Task: estimate the r²SCAN result for Al2MoO6 [P42/mnm].
Answer: ΔE_f -2.7 eV atom⁻¹

Task: estimate the HSE06+D3 result for ordered Sb2Se2.625S0.375 [P-1, No. 2].
Answer: ΔE_f -0.3 eV atom⁻¹

Measurements on NbSi2 (P6222) find a formation enthalpy of -32.1 kcal/mol (298 K).
Q: What does r²SCAN give for niobium disilicide [Cmcm, No. 63]?
A: The ΔE_f is -0.4 eV atom⁻¹.

Q: What does r²SCAN give for MgP2 [I4122]?
A: The ΔE_f is -0.5 eV atom⁻¹.

Task: estimate the r2SCAN+rVV10 result for 1T-tantalum(IV) selenide [P-3m1, No. 164].
Answer: ΔE_f -0.9 eV atom⁻¹

Task: estimate the r2SCAN+U result for Mg2V4O9 [P-1].
Answer: ΔE_f -2.6 eV atom⁻¹

When GeS2 (P21/c) is measured, the formation enthalpy is -125 kJ/mol (at 298 K, by fluorine bomb calorimetry).
Q: What does HSE06+D3 give for low-temperature germanium(IV) sulfide [Fdd2, No. 43]?
A: The ΔE_f is -0.4 eV atom⁻¹.

Q: What does r2SCAN+rVV10 give for Ti8C3N4 [P4332]?
A: The ΔE_f is -1.6 eV atom⁻¹.

Q: What does HSE give for pyrochlore La2Hf2O7 [Fd-3m]?
A: The ΔE_f is -3.7 eV atom⁻¹.

Q: What does r2SCAN+rVV10 give for La4Pt3Te [P6_3/mmc, No. 194]?
A: The ΔE_f is -1.4 eV atom⁻¹.

Q: What does r²SCAN give for Ac4GeSe3 [R-3m, No. 166]?
A: The ΔE_f is -1.9 eV atom⁻¹.

Task: estimate the r²SCAN result for Re12Fe17 [I-43m].
Answer: ΔE_f 0.2 eV atom⁻¹

Task: estimate the HSE result for CsTbTe4 [P4/nbm, No. 125].
Answer: ΔE_f -1.1 eV atom⁻¹

Task: estimate the r²SCAN result for MAX-phase Hf2AlC.
Answer: ΔE_f -0.8 eV atom⁻¹

Q: What does r²SCAN give for Rb2Zn3S4 [Ibam, No. 72]?
A: The ΔE_f is -1.2 eV atom⁻¹.

Q: What does r²SCAN give for ScOs3B2 [P6/mmm, No. 191]?
A: The ΔE_f is -0.3 eV atom⁻¹.

In experiments on Ag2ZnGeS4 (phase not stated), the formation enthalpy is -449.2 kJ/mol, or -0.582 eV/atom (298.15 K, from equilibrium with GeS, GeS2 and ZnS, extrapolated from about 500 K, EMF of galvanic cells).
Task: estimate the HSE06+D3 result for kesterite Ag2ZnGeS4.
Answer: ΔE_f -0.5 eV atom⁻¹

Task: estimate the r²SCAN result for Sr3Sc(BO3)3 [R-3, No. 148].
Answer: ΔE_f -3.2 eV atom⁻¹

Task: estimate the r²SCAN result for CuHg2AlTe4 [I-4, No. 82].
Answer: ΔE_f -0.3 eV atom⁻¹

Task: estimate the r2SCAN+rVV10 result for Zr2CuSi4 [Cmcm, No. 63].
Answer: ΔE_f -0.6 eV atom⁻¹

Q: What does r²SCAN give for Zr2Zn2Al [I4/mmm]?
A: The ΔE_f is -0.4 eV atom⁻¹.

Task: estimate the HSE06+D3 result for AgZnGaTe3 [Cm, No. 8].
Answer: ΔE_f -0.4 eV atom⁻¹

Task: estimate the r²SCAN result for TaRuAs [Pnma, No. 62].
Answer: ΔE_f -0.4 eV atom⁻¹

Q: What does r2SCANh give for Cu2InBSe4 [I-42m]?
A: The ΔE_f is -0.4 eV atom⁻¹.

Task: estimate the r2SCAN+rVV10 result for Bi4Te3 [R-3m].
Answer: ΔE_f -0.2 eV atom⁻¹

Task: estimate the r²SCAN result for Sr7HfN6 [Pbcn, No. 60].
Answer: ΔE_f -1.0 eV atom⁻¹

Task: estimate the HSE result for LaSiBO5 stillwellite [P3_1, No. 144].
Answer: ΔE_f -3.1 eV atom⁻¹

Task: estimate the r²SCAN result for LaIrGa6 [P4/mmm, No. 123].
Answer: ΔE_f -0.6 eV atom⁻¹

Q: What does r²SCAN give for Lu(SeO3)Cl [Pnma, No. 62]?
A: The ΔE_f is -2.2 eV atom⁻¹.

Q: What does r²SCAN give for Tb2Fe17C2 [C2/m, No. 12]?
A: The ΔE_f is 0.0 eV atom⁻¹.

Task: estimate the rev-vdW-DF2 result for 2H-niobium(IV) selenide [P6_3/mmc, No. 194].
Answer: ΔE_f -0.9 eV atom⁻¹

Q: What does HSE give for Ba2SiTe4 [P2_1/m, No. 11]?
A: The ΔE_f is -1.2 eV atom⁻¹.